CaFeO2 (P4/mmm): theory against experiment

Volume: calculated: r2SCAN+rVV10 11.69 Å³/atom; PBE 11.91 Å³/atom; RPBE 12.43 Å³/atom; r2SCAN+U 12.4 Å³/atom; CHGNet 0.3.0 (machine-learned potential) 12.88 Å³/atom; WC 11.46 Å³/atom; r²SCAN 11.92 Å³/atom; HSE06 12.51 Å³/atom; TPSS 11.7 Å³/atom; SevenNet-l3i5 (machine-learned potential) 12.9 Å³/atom; optB88-vdW+U 12.54 Å³/atom; PBEsol 11.32 Å³/atom; OFR2 11.44 Å³/atom; LDA 10.84 Å³/atom | experiment: 12.69 Å³/atom (diffraction)
Lattice constant c: calculated: r²SCAN 3.164 Å; PBE 3.216 Å; PBEsol 3.164 Å | experiment: 3.354 Å (diffraction)
Lattice constant a: calculated: PBEsol 3.782 Å; r²SCAN 3.869 Å; PBE 3.855 Å | experiment: 3.891 Å (diffraction)